Computed values

| compound | symmetry | functional | remark | result | measured |
|---|---|---|---|---|---|
| Ga5AgTi4 | P4/mmm, tetragonal | DFT-r2SCAN | - | electrons per atom (filled shells, Ga 4p) 2.4; band centre from the Fermi level (filled shells, Ga 4p) -3.41 eV | - |
| TiBaTeO6 | P312, trigonal | DFT-r2SCAN | - | electrons per atom (filled shells, Ba 5p) 5.9; band centre from the valence band top (filled shells, Ba 5p) -9.75 eV; electrons per atom (filled shells, Ti 3d) 1.9; band centre from the valence band top (filled shells, Ti 3d) -2.56 eV; electrons per atom (filled shells, Te 5s) 0.7; band centre from the valence band top (filled shells, Te 5s) -8.49 eV | - |
| Zn3Y3Si | Imm2, orthorhombic | DFT-r2SCAN | - | elastic constant (C11) 95.1 GPa; elastic constant (C12) 58.5 GPa; elastic constant (C13) 43.5 GPa; elastic constant (C22) 134 GPa; elastic constant (C23) 44.8 GPa; elastic constant (C33) 138 GPa | - |
| ULuSr2O6 | Fm-3m, cubic | r2SCAN+U | - | electron density of states mass 13 m_e; effective density of conduction states at 300 K 1.2e+21 per cm³; distance to the next conduction band of its spin 0.00 eV; hole density of states mass 36 m_e; effective density of valence states at 300 K 5.4e+21 per cm³; distance to the next valence band of its spin 1.11 eV | - |
| TlKTeO3 | P-3, trigonal | DFT-r2SCAN | - | electron mass (in the ab plane) 1.0 m_e; electron mass (along c) 0.80 m_e | - |
| ZnSr2SbAs | Cmc21, orthorhombic | DFT-HSE06 | - | calculated least direct gap 1.37 eV; calculated band gap with spin-orbit coupling 0.64 eV; calculated least direct gap with spin-orbit coupling 1.31 eV | - |
| InLaSe2 | Amm2, orthorhombic | r2SCAN+rVV10 | - | nearest neighbours (In–Se) 2.63 Å; nearest neighbours (La–Se) 3.11 Å | - |
| Al2Cu3Y | P6/mmm, hexagonal | DFT-r2SCAN | - | states at the Fermi level 0.43 per eV per atom | - |
| HfZrFe2 | P4/mmm | DFT-r2SCAN | - | sizes of spin moments (with spin-orbit coupling, Fe) 1.25 μB | - |
| HgNa2K2As2 | R-3m, rhombohedral | r2SCAN+rVV10 shifted to the HSE06 gap | - | calculated onset above band gap 0.48 eV; onset of direct absorption at 10 per μm 2.58 eV; direct absorption at 589 nm 2.9 per μm; efficiency of an ideal solar cell 0.5 μm thick by direct absorption 19.9 % | - |
| Al8RhSc2 | P4/mmm, tetragonal | DFT-r2SCAN | - | states at the Fermi level per eV per atom of its element (Sc 3d) 0.49; states at the Fermi level per eV per atom of its element (Rh 4d) 0.26; states at the Fermi level per eV per atom of its element (Al 3p) 0.19 | - |
| Ga5RuNi4 | P4/mmm, tetragonal | DFT-r2SCAN | - | mean Bader charge (Ni) -0.33 e; mean Bader charge (Ru) -0.64 e; mean Bader charge (Ga) 0.39 e | - |
| xenotime YPO4 | I41/amd | DFT-r2SCAN | - | bulk modulus 149 GPa | bulk modulus 149 GPa (zircon, 300 K, synchrotron powder XRD) |
| InRh4MgSc2 | R-3m, rhombohedral | DFT-r2SCAN | - | mean Bader basin volume (Sc) 9.8 Å³; mean Bader basin volume (Mg) 5.3 Å³; mean Bader basin volume (Rh) 21.8 Å³; mean Bader basin volume (In) 15.8 Å³ | - |
| ZrNi2 | Cmcm | DFT-r2SCAN | - | elastic constant (C44) 17.6 GPa; elastic constant (C55) 110 GPa; elastic constant (C66) 61.0 GPa | - |
| RuCaGe2 | P21/m, monoclinic | DFT-r2SCAN | - | interband ε2 (0.5 eV) 41; interband ε2 (0.75 eV) 29; interband ε2 (1 eV) 21; interband ε2 (1.25 eV) 16; interband ε2 (1.5 eV) 15; interband ε2 (2 eV) 13 | - |
| GaSiF5 | Immm, orthorhombic | DFT-r2SCAN | - | field gradient Vzz (Ga) -0.77 ×10²¹ V/m²; field gradient's asymmetry (Ga) 0.66; quadrupole coupling size (Ga) 3.19 MHz; highest NQR line (Ga) 1.71 MHz; field gradient Vzz (Si) 6.40 ×10²¹ V/m²; field gradient's asymmetry (Si) 0.19 | - |
| Ti3YBa2O8 | P4/mmm, tetragonal | r2SCAN+U | metallic, and in good metals electrons carry most of the heat | bulk over shear modulus 1.84; longitudinal sound speed 6.45 km/s; transverse sound speed 3.62 km/s; mean sound speed 4.03 km/s; Debye temperature 511 K; minimum lattice thermal conductivity 1.4 W/(m K) | - |
| CoNiS4 | P21/c, monoclinic | DFT-r2SCAN | - | volume 14.7 Å³/atom | - |
| Ca2MnB2O6 | C2/m, monoclinic | DFT-HSE06 | - | sizes of the largest moments within atomic spheres (Mn) 4.24 μB | - |
| CuPt-ordered In0.5Ga0.5Sb | - | r2SCAN+rVV10 | - | wavelength (dip in reflectance) 520 nm; reflectance (dip in reflectance) 39 % | - |
| Ta2Nb3B6 | Cmmm | DFT-r2SCAN | - | states at the Fermi level per eV per atom of its element (Ta 5d) 0.41; states at the Fermi level per eV per atom of its element (Nb 4d) 0.48; states at the Fermi level per eV per atom of its element (B 2p) 0.060 | - |
| VTlCs2OF5 | I4mm, tetragonal | r2SCAN+U | - | electrons per atom (filled shells, V 3d) 2.9; band centre from the valence band top (filled shells, V 3d) -3.26 eV; electrons per atom (filled shells, O 2p) 4.7; band centre from the valence band top (filled shells, O 2p) -3.04 eV; electrons per atom (filled shells, F 2p) 5.7; band centre from the valence band top (filled shells, F 2p) -4.04 eV | - |
| CuCrO2 | C2/m | r2SCAN+U | - | largest spin moment within a sphere 2.44 μB | CuCrO2 (R-3m): ordered moment 2.8 μB (for Cr, give or take 0.2, the largest moment of an elliptical helix, at 5 K, by neutron diffraction, on a single crystal) |
| C8H8Br2CoN2S2 | C2/c, monoclinic | r2SCAN+rVV10 shifted to the HSE06 gap | - | refractive index at long wavelengths 1.94; electronic permittivity 3.78; refractive index at 589 nm 2.04; birefringence at long wavelengths 0.424; birefringence at 589 nm 0.536; Abbe number 10 | - |
| Ti4Zr2C3Sb3 | C2/c, monoclinic | DFT-r2SCAN | - | states at the Fermi level 0.58 per eV per atom | - |
| VSbS3 | Pnma, orthorhombic | r2SCAN+rVV10 | - | electrons per atom (filled shells, V 3d) 3.7; band centre from the valence band top (filled shells, V 3d) -2.08 eV; electrons per atom (filled shells, Sb 5s) 1.8; band centre from the valence band top (filled shells, Sb 5s) -8.96 eV; electrons per atom (filled shells, Sb 5p) 2.4; electrons per atom (filled shells, S 3p) 4.6 | - |
| CuCaN | P4/mmm, tetragonal | DFT-r2SCAN | - | resistivity times mean free path along worst axis 126 ×10⁻¹⁶ Ω m² | - |
| C11H11F3N2O3S | P-1, triclinic | DFT-HSE06 | - | calculated least direct gap 4.80 eV; calculated band gap with spin-orbit coupling 4.78 eV | - |
| Bi2Ru3Zr2 | R3m, rhombohedral | DFT-r2SCAN | - | electron density of states mass 1.1 m_e; effective density of conduction states at 300 K 2.8e+19 per cm³; distance to the next conduction band 0.26 eV; hole mass 0.36 m_e; hole density of states mass 0.64 m_e; effective density of valence states at 300 K 1.3e+19 per cm³ | - |
| AlCa6Si2 | Immm, orthorhombic | DFT-r2SCAN | - | nearest neighbours (Si–Si) 2.42 Å; nearest neighbours (Ca–Si) 2.99 Å; nearest neighbours (Al–Si) 3.23 Å; nearest neighbours (Ca–Al) 3.28 Å | - |
| BeLiBO3 | P-1, triclinic | DFT-r2SCAN | - | electrons per atom (filled shells, B 2p) 1.1; band centre from the valence band top (filled shells, B 2p) -4.22 eV; electrons per atom (filled shells, O 2p) 5.0; band centre from the valence band top (filled shells, O 2p) -2.50 eV | - |